Within r2SCAN+rVV10, Ta5W3(110) [P4/mmm] is found to have a surface formation energy of 3.21 J m⁻².
SnTaS2 [P6_3/mmc] was studied in r2SCAN, with independent particles, where its thin-film extinction coefficient (k) at λ = 248 nm equals 1.59 and its Re(ñ) of the film at 248 nm equals 2.72.
Within DFT (r2SCAN), Mn6Co5Ge [P3m1] is found to have a modulus of rigidity of 98 GPa and a tensile modulus of 244 GPa.
ScHfRh2 [Fm-3m] was studied in Eliashberg theory (on r2SCAN's linear response, with PBEsol's spin-orbit correction), where its ξ0 (clean limit, r2SCAN + any SOC correction) equals 352 nm, its product λ⟨ω²⟩ of EPC constant and mean square phonon frequency in r2SCAN, with any SOC correction equals 123 meV² and its logarithmically averaged phonon energy ħω_log equals 11.1 meV.
Hf2Pd9Hg [P4/mmm] was studied in DFT (r2SCAN), where its ρ_calc equals 13.16 g/cc, its signed distance to the hull of all other phases (positive above) equals -2 meV/atom, its crystal binding energy relative to isolated atoms equals 4.87 eV per atom and its density of states at the Fermi level equals 0.28 per eV per atom.
In5Te6(10-1) [C2/m] was studied in r2SCAN+rVV10, where its work function equals 4.70 eV.
Ti2Se3S3 [Pm] was studied in r2SCAN+rVV10, where its total magnetic moment per atom equals 0.00 μ_B/atom.
Within r2SCAN+rVV10, GaTa4Te4Se4 [F-43m] (wavelength: 633, thickness: 10) is found to have an a* (redness/greenness) of 4, a b* of 0.0, a chroma C* of 4, a solar-weighted absorptance of a planar surface of 66 %, a luminous transmittance in daylight (10 nm film) of 47 % and an energy width of the hyperbolic regime of 0.00 eV.
MgBe2S3 [Cc] (temperature: 300, mass of: S, mass: 79.0) was studied in Boltzmann equation in r2SCAN, with S's mass set to 79, where its average lattice thermal conductivity at room temperature (BTE, r2SCAN) with the atomic mass of one element changed equals 23.39 W/(m·K), its lattice thermal conductivity along the most conductive direction at room temperature (BTE, r2SCAN, atomic mass of one element changed) equals 23.93 W/(m·K), its κ_lat along the lowest-conductivity axis (T = 300 K, BTE, r²SCAN, mass of one atomic species changed) equals 22.82 W/(m·K), its ratio of κph along the most conductive direction to that along the least conductive at room temperature with one element assigned a different mass (Boltzmann transport, r²SCAN meta-GGA) equals 1.05, its mean phonon thermal conductivity of the isotopically pure crystal at room temperature from the Boltzmann transport equation in r2SCAN, with the mass of one element altered equals 24.41 W/(m·K) and its r²SCAN BTE mode-averaged phonon linewidth normalized by frequency at room temperature with mass substitution on one element equals 0.64 %.
Within DFT (r2SCAN), La8Ge5Se [I-4] is found to have a volume of 29.1 Å³ per atom.
Al2Si2O7 [C2/c] was studied in derived from AMSET without the carriers' screening of phonons (r2SCAN's bands fitted to HSE06's, with spin-orbit coupling), and from the phonons' Boltzmann equation (r2SCAN), where its dimensionless figure of merit at 600 K, optimized over hole concentration, with the phonon thermal conductivity scaled from 300 K equals 0.0095.
As measured, TmVO4 (I41/amd) has a band gap of 3.7 eV (optical measurement). zircon-type thulium orthovanadate was studied in DD-r2SCANH (remark: 4f levels left out), where its theoretical band-gap energy equals 5.51 eV.
Within DFT (r2SCAN), Sc2Zr5O13 [P1] is found to have a maximum thickness-shear electromechanical coupling coefficient k² of 3.4 %, a largest thin-film transverse piezoelectric coefficient e31,f of 1.07 C/m2 and a maximum energy harvesting figure of merit e31,f²/ε of 3.9 GPa.
Hf3BN2 [Immm] was studied in r2SCAN, Reuss's bound at 300 K, where its BR (300 K, r2SCAN) equals 232.4 GPa.
MoZn6 [C2/m] was studied in DFT (r2SCAN), where its total magnetic moment per atom equals 0.15 μ_B/atom.
Within DFT (PBEsol), W3P [I-42m] is found to have a volume of 14.4 Å³ per atom.
Within DFT (r2SCAN), the (121) surface of Mo2C [Pbcn] is found to have a surface formation energy of 2.81 J m⁻².
Sc3GeTe2 [Fddd] was studied in DFT (r2SCAN), where its bulk modulus B equals 70 GPa.
TlAsO2 [Pbcm] was studied in r2SCAN+rVV10, where its ρ_calc equals 7.20 g/cc, its signed distance to the hull of all other phases (positive above) equals 21 meV/atom and its crystal binding energy relative to isolated atoms equals 3.93 eV per atom.
Within DFT (r2SCAN), Cu2Ag3 [P4/nmm] is found to have a ρ_calc of 10.00 g/cc, a signed distance to the hull of all other phases (positive above) of 39 meV/atom, a crystal binding energy relative to isolated atoms of 3.24 eV per atom and a density of states at the Fermi level of 0.29 per eV per atom.
When Sr2Nb2O7 ((110) layered perovskite, Cmc21) is measured, the band gap is 4.1 eV. Within r2SCANh, Sr2Nb2O7 [Cmcm] is found to have a theoretical band-gap energy of 3.67 eV.
ZrTe2O8 [C2/c] (temperature: 300, carriers: electrons, doping: 19) was studied in DFT (r2SCAN), where its best-to-worst-axis S²σ ratio at room temperature from AMSET, at the electron concentration that maximizes the best-axis S²σ equals 1.4, its zT_max (n-type, 300 K, assumed κ_lat) equals 0.10, its CBM deformation potential E_def equals 6.1 eV, its electronic contribution to the dielectric constant as entered in AMSET equals 4.4, its static dielectric constant εs (AMSET input) equals 12.8 and its effective polar optical phonon energy equals 67 meV.
Within hybrid DFT (HSE06), Cu2CdSiSe3S [Cm] is found to have a volume of 21.9 Å³ per atom.
Within DFT (r2SCAN), Ba3GeO4 [Pnma] is found to have a bulk modulus B of 68 GPa.
Co2Ru [Fd-3m] was studied in DFT (r2SCAN), where its volume equals 12.0 Å³ per atom.
Within r2SCAN+rVV10, GaAl4Sb5 [R3m] is found to have a ρ_calc of 4.50 g/cc, a signed distance to the hull of all other phases (positive above) of 1 meV/atom and a crystal binding energy relative to isolated atoms of 3.43 eV per atom.
Sr2Cu3O5 [Cmmm] was studied in r2SCAN+U with independent particles and r2SCAN+U's gap, where its electronic contribution to the relative permittivity at the independent-particle level equals 6.23, its absorption coefficient at 589 nm equals 40.08 per μm and its maximum theoretical power conversion efficiency (PCE) of a solar absorber layer 30 nm thick equals 13.1 %.
holmium tin oxide pyrochlore was studied in DD-r2SCANH (remark: 4f levels left out), where its DD-r2SCANH minimum direct gap minus fundamental gap equals 0.00 eV.
NiCo3O6 [P2/m] was studied in DFT (r2SCAN), where its maximum local magnetic moment equals 1.35 μB, its saturation magnetisation μ_0M_s equals 0.13 T, its absolute value of the spin polarization at EF equals 100 % and its FM stabilisation energy against the most favourable competing order equals -13 meV per magnetic atom.
Within DFT (r2SCAN), CaAuP [P63/mmc] is found to have a luminous transmittance in daylight (10 nm film) of 24 %, a plasmonic figure of merit −ε′/ε″ at 633 nm of 0.00, an optical reflectance for 633 nm light of 48 %, a polarization contrast in reflectance at 633 nm of 7 points, an imaginary part of the interband dielectric function averaged over 800–2500 nm of 8.4 and an average C_abs/V of a small sphere in water (λ = 700–1350 nm) of 2.54 μm² per μm³.
ZrAl4C4 [P-3m1] was studied in r2SCAN, with independent particles, where its thin-film extinction coefficient (k) at λ = 365 nm equals 0.51 and its Re(ñ) of the film at 365 nm equals 2.89.
Within DFT (r2SCAN), CaSnGeO5 [P-1] (temperature: 300) is found to have a lattice contribution to the thermal conductivity at room temperature, maximized over direction (Boltzmann equation, r2SCAN functional) of 3.68 W/(m·K), a direction-averaged phonon thermal conductivity of the isotopically pure crystal at room temperature from the Boltzmann transport equation with r2SCAN of 3.17 W/(m·K), a relative weight of four-phonon processes in the scattering of heat-conducting phonons at room temperature (r2SCAN Boltzmann transport) of 16.1 %, a Λ50 at room temperature (phonon BTE, r2SCAN) of 17.2 nm, a κph,a (300 K, r2SCAN BTE) of 2.88 W/(m·K) and a κL along b at room temperature (r2SCAN, phonon BTE) of 3.35 W/(m·K).